Simulation summary

monoclinic AuPF6 (C2/c, monoclinic); r2SCAN meta-GGA (remark: doubtful: it relaxed to a cell whose proportions differ from the given one's by over 8%); electron band mass: 0.83 mₑ
triclinic C6H10ClNPbS2 (P-1, triclinic); PET-OMAD-S+D3(BJ) (machine-learned potential); isotropic shear modulus μ (Hill approximation): 7.16 GPa; polycrystalline Young's modulus (Hill): 17.97 GPa; polycrystalline Poisson's ratio ν (Hill average): 0.255; polycrystalline P-wave velocity: 2.710 km/s; transverse wave speed cT in a polycrystalline solid: 1.554 km/s; θD^el: 232.9 K
tetragonal TeBr4 (I4_1/amd, tetragonal); rev-vdW-DF2 (remark: doubtful); direction-averaged hole mass mh (harmonic mean): 2.486 mₑ
C12H6N2O2S (P21/c), at 2 GPa; HSE06+D3; theoretical electronic band gap: 2.8 eV
tetragonal HgAl2O4 (P-42m, tetragonal); MACE-MPA-0 (machine-learned potential); formation energy: -2.3 eV per atom
Hf2VSe4Te2 (C2/m), at 1.5 GPa; HSE06+D3(BJ); maximum local spin moment: 1.830 μB
triclinic CH7Ga3O (P-1, triclinic); HSE06+D3(BJ); theoretical Eg^dir: 3.746 eV
orthorhombic TiV2NbO8 (C222, orthorhombic); HSEsol; net spin moment: 0.2 μB/atom
monoclinic MnCo2Pt8 (C2/m, monoclinic), under biaxial strain of -3% in the (100) plane; PET-OMat-S (machine-learned potential); strain-induced change in total energy: 22.31 meV atom⁻¹; avg. in-plane stress (+ = tension): -8.509 GPa
monoclinic Ca2HgO2I2 (C2/m, monoclinic); MGGAC; theoretical Eg^dir: 3.774 eV
monoclinic Na2LaInSe4 (P2/m, monoclinic), in the unit cell of Na2LaBiSe4; GGA-PBEsol; nearest-neighbor distance averaged over all atoms: 2.920 Å; mean bond length between the In site and its 6 nearest neighbours: 2.851 Å
tetragonal Ga5P2AsSb2 (I-4m2, tetragonal); mTASK; direction-averaged hole mass mh (harmonic mean): 0.160 mₑ
monoclinic BaLaNiSbO6 (Cm, monoclinic); M08-SO; net spin moment: 0.2 μB/atom
L10 TiIr; WC; density of states within about 0.2 eV of the Fermi energy: 0.994 states/eV per atom; mean Fermi velocity ⟨vF⟩: 4.271 10⁵ m/s
tetragonal MgAg2ZrSe4 (I-4, tetragonal); DFT-LDA; theoretical electronic band gap: 1.6 eV
In4GaN4Sb (R3m); optB88-vdW; density of states within about 0.2 eV of the Fermi energy: 0.142 states/eV per atom
tetragonal ZrNb2Mn3 (I4/mmm, tetragonal); BEEF-vdW; volume per atom: 15 Å³/atom
orthorhombic Zr2TiBi (Cmcm, orthorhombic); GGA-PBEsol; lattice parameter a: 3.905 Å; b: 20.11 Å; lattice parameter c: 4.431 Å; mass per unit volume: 8.385 g/cm³; nearest-neighbor distance averaged over all atoms: 2.894 Å; smallest first-neighbour distance of zirconium: 2.966 Å
tetragonal Ag2InGaTe4 (I-42m, tetragonal); GGA-PBEsol (remark: without LO-TO splitting); ω_max(Γ): 206 1/cm
tetragonal ScCrO4 (I4_1/amd, tetragonal), FM; HSE06 hybrid DFT; maximum local spin moment: 1.001 μB
cubic Fr2NiF6 (Fm-3m, cubic); BEEF-vdW; electron band mass: 4.72 mₑ
tetragonal UCuP2 (I4/mmm, tetragonal); LDA (VWN); net spin moment: 0.4 μB/atom [expt.: saturation moment per atom = 0.245 μB (single crystal, magnetisation)]
L10 CoPt; GGA-PBEsol; mass per unit volume: 16.32 g/cm³; nearest-neighbor distance averaged over all atoms: 2.623 Å; lattice parameter a: 2.656 Å; lattice parameter c: 3.664 Å; mean bond length between the Co site and its 12 nearest neighbours: 2.634 Å [expt.: a = 2.691, c = 3.684 Å (diffraction); CoPt (phase not stated): density = 15.7 g/cm³ (X-ray density)]
trigonal CoPtNi2Si5 (P3m1, trigonal); PET-OMat-S (machine-learned potential); isotropic shear modulus μ (Hill approximation): 30.76 GPa; polycrystalline Young's modulus (Hill): 86.44 GPa; elastic constant C11: 194.1 GPa; elastic constant C12: 137.2 GPa; elastic constant C13: 129.4 GPa; elastic constant C33: 184.4 GPa
orthorhombic UPt (Cmcm, orthorhombic), under biaxial strain of +2.4% in the (001) plane; PBEsol+SOC (remark: doubtful); density of states within about 0.2 eV of the Fermi energy: 2.397 states/eV per atom; maximum magnitude of the site-projected orbital moment: 0.539 μB
orthorhombic Al8SiCN4S2 (Amm2, orthorhombic), -4.5% uniaxial deformation along [100], cell otherwise fixed; GGA-PBEsol; density of states within about 0.4 eV of the Fermi energy: 0.140 states/eV per atom; strain-induced change in total energy: 19.27 meV atom⁻¹; uniaxial stress (tension positive): -9.300 GPa
tetragonal CuAgHgSiS4 (I-4, tetragonal); HSE06 hybrid DFT; theoretical electronic band gap: 1.6 eV
orthorhombic TiAlMo5 (Fmm2, orthorhombic); GGA-PBEsol; volume per atom: 15 Å³/atom
rhombohedral NaSbSeTe (R3m, rhombohedral); PET-OMAD-S (machine-learned potential); frequency of the lowest Γ-point optical mode (negative values denote imaginary frequencies): 71.94 1/cm
Ag2Zn5Al (Pbam), +3% biaxial strain in the (010) plane; SevenNet-l3i5 (machine-learned potential); strain-induced change in total energy: 4.416 meV atom⁻¹; avg. in-plane stress (+ = tension): 1.702 GPa
Ni3Ga (I4/mmm); PET-OMat-S (machine-learned potential); formation energy: -0.3 eV per atom
orthorhombic Ta (Cccm, orthorhombic); HSE06 hybrid DFT; density of states within about 0.2 eV of the Fermi energy: 0.638 states/eV per atom